When a neutral interstitial nitrogen atom (N_i) in trigonal La6RhSb2 in P31m (periodic cell with 27 atoms) is calculated with v2-sregTM, the density of states within about 0.4 eV of the Fermi level is 1.067 states/eV per atom.

We ran r²SCAN on a substitutional iron impurity at the manganese site (FeMn) in hexagonal Y166 (YMn6Sn6) in P6/mmm (substitution level 1/18) and found that its density of states within about 0.4 eV of the Fermi level is 0.623 states/eV per atom, its spin polarisation near the Fermi level is -40.27 %, its net spin moment of the cell is 61.22 μB and its largest spin moment on one atom is 3.815 μB.

We ran HSE12s on Si substituting for Al in HfTiPd4Al2 in P-6m2 (1 in 8) and found that its density of states within about 0.4 eV of the Fermi level is 0.428 states/eV per atom.

We ran DFT-LDA on a substitutional arsenic impurity at the sulfur site (AsS) (site 3 of 5) in trigonal NbW3S5Te3 in P3m1 (substitution level 1/15) (remark: doubtful) and found that its density of states within about 0.4 eV of the Fermi level is 0.408 states/eV per atom.

When a neutral missing lanthanum atom (VLa) in hexagonal LaNi4Au in P-6m2 (periodic cell with 36 atoms) is calculated with optB88-vdW (remark: doubtful: the average over energy may be far from the value at the Fermi level itself, and can even change the other way), the density of states within about 0.4 eV of the Fermi level is 1.154 states/eV per atom.

When a neutral Mo-on-Rh antisite (site 2 of 3) in Mo2IrRh5 in Amm2 (32-atom cell) is calculated with r²SCAN, the density of states within about 0.4 eV of the Fermi level is 0.704 states/eV per atom.

When Ag substituting for Zn in LaZnSi in P-6m2 (1 in 8) is calculated with GGA-PBEsol, the density of states within about 0.4 eV of the Fermi level is 0.662 states/eV per atom.

When a neutral Ti-on-Mo antisite (site 2 of 2) in TiMo2NbSe8 in Pmm2 (24-atom cell) is calculated with MS-B86bl, the density of states within about 0.4 eV of the Fermi level is 0.564 states/eV per atom.

When a substitutional lithium impurity at the chromium site (LiCr) in C15 TaCr2 (dopant: Li, 6.25%) is calculated with HSE, the density of states within about 0.4 eV of the Fermi level is 0.451 states/eV per atom.

When a substitutional bromine impurity at the selenium site (BrSe) (site 3 of 3) in triclinic Sc5TeSe5 in P-1 (substitution level 1/15) is calculated with GGA-PBEsol, the density of states within about 0.4 eV of the Fermi level is 0.498 states/eV per atom.

When a substitutional lead impurity at the indium site (PbIn) (next to 5 In and 6 Pd) in monoclinic PdIn in C2/m (substitution level 1/15) is calculated with HSE, the density of states within about 0.4 eV of the Fermi level is 0.304 states/eV per atom.

When a neutral Sc-on-In antisite in Sc4InN3 in P63/mmc (48-atom cell) is calculated with HSE, the density of states within about 0.4 eV of the Fermi level is 0.269 states/eV per atom.

We ran HSE12s on monoclinic Ir2Rh3Pt2 in C2/m and found that its density of states within about 0.4 eV of the Fermi level is 0.903 states/eV per atom.

We ran GGA-PBEsol on a substitutional iridium impurity at the palladium site (IrPd) (10-fold site) in monoclinic Ti3Co2Pd2As4 in Pm (substitution level 1/6) and found that its density of states within about 0.4 eV of the Fermi level is 0.688 states/eV per atom.

We ran optPBE-vdW on a neutral Pd vacancy (4-fold site) in YPd3Al2 in P63/mmc (36-atom cell) and found that its density of states within about 0.4 eV of the Fermi level is 0.480 states/eV per atom.

When a neutral missing lanthanum atom (VLa) in rhombohedral LaYS2 in R-3m (periodic cell with 28 atoms) is calculated with MS0, the density of states within about 0.4 eV of the Fermi level is 0.406 states/eV per atom.

When Mg2Zr4In9Pb in Cm (close pair) is calculated with MS0, the density of states within about 0.4 eV of the Fermi level is 0.461 states/eV per atom.

We ran HISS on a substitutional zirconium impurity at the titanium site (ZrTi) in cubic Ti2WNi in Fm-3m (substitution level 1/16) and found that its density of states within about 0.4 eV of the Fermi level is 0.378 states/eV per atom.

We ran HSEsol on a substitutional platinum impurity at the palladium site (PtPd) in trigonal Ca6Pd2Ge in P31m (substitution level 1/6) and found that its density of states within about 0.4 eV of the Fermi level is 0.464 states/eV per atom.

We ran r²SCAN on a substitutional scandium impurity at the niobium site (ScNb) in tetragonal NbW6Mo in P4/mmm (substitution level 1/4) and found that its density of states within about 0.4 eV of the Fermi level is 0.402 states/eV per atom.

When a substitutional zirconium impurity at the scandium site (ZrSc) in cubic MgScNiCu in F-43m (substitution level 1/8) is calculated with GGA-PBEsol, the density of states within about 0.4 eV of the Fermi level is 0.660 states/eV per atom.

We ran r2SCAN+SOC on a substitutional lead impurity at the antimony site (PbSb) in rhombohedral Ti6CSb in R-3 (substitution level 1/4) and found that its density of states within about 0.4 eV of the Fermi level is 0.728 states/eV per atom.

We ran GGA-PBEsol on MoPt6Ni5 in Cmmm and found that its density of states within about 0.4 eV of the Fermi level is 1.233 states/eV per atom, its spin polarisation near the Fermi level is -21.55 % and its largest spin moment on one atom is 0.508 μB.

When orthorhombic TlCdSb in Pnma is calculated with HSE, the density of states within about 0.4 eV of the Fermi level is 0.075 states/eV per atom.

When neutral copper on the silver site (CuAg) (site 4 of 4) in trigonal Ag8Cu in P-3m1 (periodic cell with 36 atoms) is calculated with optPBE-vdW, the density of states within about 0.4 eV of the Fermi level is 0.266 states/eV per atom.

When a neutral missing titanium atom (VTi) in triclinic Ti2Mo8Ge3Si3 in P1 (periodic cell with 32 atoms) is calculated with TM, the density of states within about 0.4 eV of the Fermi level is 0.581 states/eV per atom.

When a neutral B-on-Pt antisite (6-fold site) in BaLaPt8B2 in P6/mmm (36-atom cell) is calculated with HSE, the density of states within about 0.4 eV of the Fermi level is 0.263 states/eV per atom.

We ran r2SCAN-L on a substitutional phosphorus impurity at the nitrogen site (P_N) (site 2 of 3) in rhombohedral Ti3VCN3 in R3m (substitution level 1/12) and found that its density of states within about 0.4 eV of the Fermi level is 0.416 states/eV per atom.

When orthorhombic WNi6Cu5 in Cmmm is calculated with GGA-PBEsol (remark: doubtful: the average over energy may be far from the value at the Fermi level itself, and can even change the other way), the density of states within about 0.4 eV of the Fermi level is 0.648 states/eV per atom.

We ran HSE on cubic CuZnBi in F-43m and found that its density of states within about 0.4 eV of the Fermi level is 0.277 states/eV per atom.

When CoPt3 in Pm-3m is calculated with WC, the density of states within about 0.4 eV of the Fermi level is 1.326 states/eV per atom, the spin polarisation near the Fermi level is -41.94 % and the largest spin moment on one atom is 1.928 μB. Measurements on it find an ordered moment of 1.64 μB (for Co, polarized neutron diffraction).

We ran r²SCAN on a substitutional manganese impurity at the niobium site (MnNb) in tetragonal NbW3 in P42/mmc (substitution level 1/8) and found that its density of states within about 0.4 eV of the Fermi level is 0.583 states/eV per atom.